K2TeBr4I2 (I4/m), +3% biaxial strain in the (001) plane
functional: r²SCAN
lowest Γ-point phonon frequency excluding acoustic modes (imaginary reported as negative): 12.85 cm-1
one-third of the trace of the high-frequency dielectric tensor: 3.949
polarization-averaged long-wavelength refractive index: 1.987
n_e − n_o: 0.178

Zn3S2Se (P-4m2)
functional: PET-OMat-S (machine-learned potential)
volume: 21 A^3/atom

calcite-type ZnCO3, -3% equibiaxial strain in (11-20)
functional: PET-MAD-S 1.6 (machine-learned potential)
volume: 9 A^3/atom
observed: unstrained ZnCO3 (R-3c): volume 9.39 Å³/atom (diffraction)

ordered VI0.25Br1.75 (P3m1)
functional: LDA
remark: not the ground state
electron band mass: 0.97 m_e

GeSbSe3 (R-3), +1% uniaxial deformation along [1-100], cell otherwise fixed
functional: rVV10
strain energy: 0.618 meV per atom
uniaxial tensile stress (negative in compression): 0.710 GPa

In3N2P (I-4m2)
functional: vdW-DF-cx
electronic DOS in a window of about ±0.2 eV centered on the Fermi energy: 0.142 states/eV per atom

TiWCAs (P6_3mc)
functional: GGA-PBEsol
volume: 13 A^3/atom

NaS (P-1)
functional: r²SCAN
remark: without LO-TO splitting
highest phonon wavenumber at q = 0 (without LO–TO splitting): 464 cm-1
observed: NaS (P63/mmc): highest zone-centre phonon 450 cm⁻¹ (powder, Raman)

Cd2Hg2S3Te (Pm)
functional: PBEsol+D3(BJ)
heat of formation: -0.4 eV atom⁻¹

Na2LiH2At (I4/mmm)
functional: r²SCAN
maximum zone-centre phonon frequency ω_max of the modelled cell: 897.2 cm-1
mixing energy relative to Na3H2At and Li3H2At in the I4/mmm structure: -7.472 meV per atom

ScGaO3 (P6_3/mmc)
functional: optB86b-vdW
volume: 11 A^3/atom

NaAlO2 (I-42d)
functional: vdW-DF
volume: 13 A^3/atom